crystal  symmetry  case  method  remark  result  experimental value
Mg2SSe  P4/mmm  +1.5% [110] uniaxial strain  DFT-PBEsol  -  hole effective mass (harmonic mean over directions) 0.396 m₀; strain energy 1.499 meV/atom; axial stress under uniaxial loading (tensile positive) 1.691 GPa  -
In2NbSbO8  Cm  -  DFT (r2SCAN)  without LO-TO splitting  highest phonon wavenumber at q = 0 (without LO–TO splitting) 897 1/cm  -
magnesium zinc oxide (MgZnO2)  C2/m  -3.6% [100] uniaxial strain  HSE06@PBE  -  calculated lowest direct band-gap energy E_dir 4.454 eV  MgZnO2 (alloy, P63mc): band gap 4.5 eV (film)
ScCdInO4  R3m  -3% biaxial strain in the (11-20) plane  DFT-PBEsol  -  me* 0.29 m₀  -